FePI (Pmn21, orthorhombic), neutral P vacancy, 24-atom cell, from the pure elements; PBEsol; formation enthalpy: 2.87 eV
AuCuCd2Pb2 (F222, orthorhombic), (110)-oriented surface, 9.5 Å film; PET-MAD-S 1.6 (machine-learned potential); surface formation energy: 0.49 J/m²
Hf3Sb (P63/mmc), (0001) surface, 5.2 Å film; PBE; surface formation energy: 1.19 J/m²
La4Y2O9 (P-1), neutral O vacancy (site 5 of 5), 30-atom cell, from the pure elements; PBEsol; formation enthalpy: 6.03 eV
HfZr3CN3 (P3m1, trigonal), O substituting for N (next to 1 C, 3 Hf, 1 N and 3 Zr), 8.33% O; r2SCAN; lattice parameter a: 3.195 angstrom; c-axis lattice parameter: 11.04 angstrom; mean dopant-site bond length (CN = 8): 2.449 angstrom; relative change in mean atomic volume: 0.099 %
CsLuS2 (R-3m, rhombohedral), (11-20)-oriented surface, 5.9 Å film; r2SCAN; surface formation energy: 0.66 J/m²
MgZnO2 (Pmc21, orthorhombic), (010)-oriented surface, 22.4 Å film; optB88-vdW; ionization energy: 5.06 eV
TiTaC2 (P4/mmm, tetragonal); PBE; near-Fermi-level density of states (DOS, window half-width ≈ 0.2 eV): 0.300 states/eV per atom; mean Fermi speed: 6.748 10⁵ m/s
YAlO3 (R-3c, rhombohedral), (11-20)-oriented surface, 7.9 Å film; PBEsol; surface formation energy: 1.44 J/m²
CdPbO2 (P21/m, monoclinic), (010)-oriented surface, 8.0 Å film; SCAN; ionization energy: 5.35 eV
Al2TaNbN4O2 (P1), C substituting for N (site 3 of 4), 1 in 12; PBEsol; substitution energy E_sub: 4.21 eV
SnGe2SiO8 (Imm2, orthorhombic); PBEsol; lattice parameter a: 6.253 angstrom; lattice parameter b: 6.371 angstrom; c-axis lattice parameter: 5.852 angstrom; density: 5.984 g/cc; mean nearest-neighbor separation: 1.849 angstrom; average distance d_avg from Ge to the 6 nearest atoms: 1.912 angstrom
Mg2CdZnO4 (P4mm, tetragonal), (110)-oriented surface, 6.6 Å film; PBEsol; electron affinity χ: 3.53 eV
MnCr2O4 (I41md, tetragonal); revPBE; calculated width of the largest electronic gap close to EF: 1.262 eV; calculated energy separation between the highest filled and lowest empty states: 1.262 eV [measured: MnCr2O4 (Fd-3m): band gap 2.5 eV (single crystal, 10 K, optical conductivity onset from reflectivity)]
InGa2AlO6 (Cm); PBE+D3(BJ); calculated band gap Eg: 2.39 eV
Ta2O5 (Cmmm, orthorhombic), P substituting for O (site 1 of 3), 20% P; PBE; total spin magnetic moment of the cell: 0.918 μB; max. atomic spin moment ms: 0.390 μB
PbSb2O6-type SrSb2O6, (10-11)-oriented surface, 10.5 Å film; HSE06@PBE; ionization energy: 8.28 eV
ferroelectric LiTaO3 (R3c), neutral Li vacancy, 40-atom cell, from the pure elements; WC (remark: doubtful: it includes the strain energy of another functional's geometry); formation enthalpy: 5.29 eV
Mn2STe (R3m), (11-20) surface, 8.3 Å film; PBEsol (remark: doubtful: it includes the strain energy of another functional's geometry); surface formation energy: 0.43 J/m²
CoNiGeSi (P21/m, monoclinic), (010)-oriented surface, 4.9 Å film; PBEsol; vacuum work function: 4.75 eV
Ti4CN (F222, orthorhombic); PBEsol; atomic volume: 12.7 Å³/atom
GaP, (110) surface slab, about 10 Å thick, with Sb for the outermost P; PBE+D3(BJ); vacuum work function: 3.88 eV
Ag3In, (111) surface slab, about 10 Å thick, with Sn for the outermost In; PBE; calculated band gap Eg: 0.00 eV
GeSi3 (P2/m, monoclinic), (100)-oriented surface, 19.2 Å film, hydrogen-capped; optB88-vdW; electron affinity χ: 4.09 eV
PbSnTe2 (P4/mmm), (110) surface, 9.5 Å film; LAK; electron affinity χ: 3.61 eV
α-NaVO3, (001)-oriented surface, 5.5 Å film; PBE (remark: doubtful: it includes the strain energy of another functional's geometry); surface formation energy: 0.40 J/m²
HfCoNiSi2 (C2/m); PBEsol; atomic volume: 13.1 Å³/atom
Zr2SnPtS8 (C2/m, monoclinic); optB88-vdW; CBM effective mass: 0.59 m₀
AuCuSnBi (P3m1, trigonal), (11-20)-oriented surface, 8.7 Å film; r2SCAN; vacuum work function: 4.48 eV
GeSiO4 (P21, monoclinic), (100)-oriented surface, 8.8 Å film; PBE; calculated direct band gap: 1.505 eV
W, (111)-oriented surface, 6.4 Å film; PBEsol; near-Fermi-level density of states (DOS, window half-width ≈ 0.2 eV): 0.933 states/eV per atom
Ti2SiGe (C2/m, monoclinic), Ga substituting for Si, 1 in 7; r2SCAN; substitution energy E_sub: 0.04 eV